Calculated properties

| formula | symmetry | system | theory | remark | result | experimental value |
|---|---|---|---|---|---|---|
| AlGeTe3 | P21/m, monoclinic | - | DFT-PBEsol | - | average nearest-neighbor distance at the 4-coordinate Al site 2.646 angstrom | - |
| YAgCuSn | F-43m | - | DFT-r2SCAN | - | reflectance (589 nm) 59.89 %; refractive index at a wavelength of 589 nm 3.311; optical constant k at λ = 589 nm 3.799; refractive index at a wavelength of 193 nm 1.161; optical constant k at λ = 193 nm 2.140 | - |
| TeZn | - | - | Stillinger-Weber (force field) | - | volume per atom 28.4 Å³ per atom | volume = 28.22 Å³/atom (diffraction) |
| Sc2NAs | R-3m | - | DFT-PBEsol | - | C13 120.3 GPa; C33 208.9 GPa; C44 92.63 GPa; Poisson's ratio ν_H in the Hill approximation 0.330; polycrystalline longitudinal sound velocity 6.470 km/s; aggregate shear-wave velocity V_S 3.258 km/s | - |
| AlPd2Y3 | P4/mmm, tetragonal | - | r2SCAN+rVV10 | doubtful: it includes the strain energy of another functional's geometry | enthalpy of formation -0.76 eV per atom | - |
| MnSb4Se8 | R-3m, rhombohedral | (0001) biaxial strain, ε_∥ = +2.4%, ε_⊥ = 0 | SevenNet-l3i5 (machine-learned potential) | - | strain energy 8.513 meV atom⁻¹; average in-plane stress (σ_xx + σ_yy)/2 (tensile > 0) 1.991 GPa | - |
| AgAu3Cu3 | I4mm, tetragonal | - | DFT-PBEsol | - | enthalpy of formation -0.01 eV per atom | - |
| CrO8RbSe2 | P-3, trigonal | ↑↑↓ | DFT-HSE06 | - | computed E_gap 4.71 eV | - |
| Ga4S4SeTe | C2/m, monoclinic | - | DFT-PBEsol | - | volume per atom 19.2 Å³ per atom | - |
| Cd6STe5 | P3m1, trigonal | - | DFT-HSE06 | - | computed E_gap 1.20 eV | - |
| AuGeInSe4 | I-4, tetragonal | in the AgInGeSe4 lattice | MS2 | - | conduction-band effective mass 0.11 m₀ | - |
| GeLi2S4Sn | Cm, monoclinic | - | DFT-PBEsol | doubtful | hole eff. mass (directional harmonic avg.) 0.795 m₀ | - |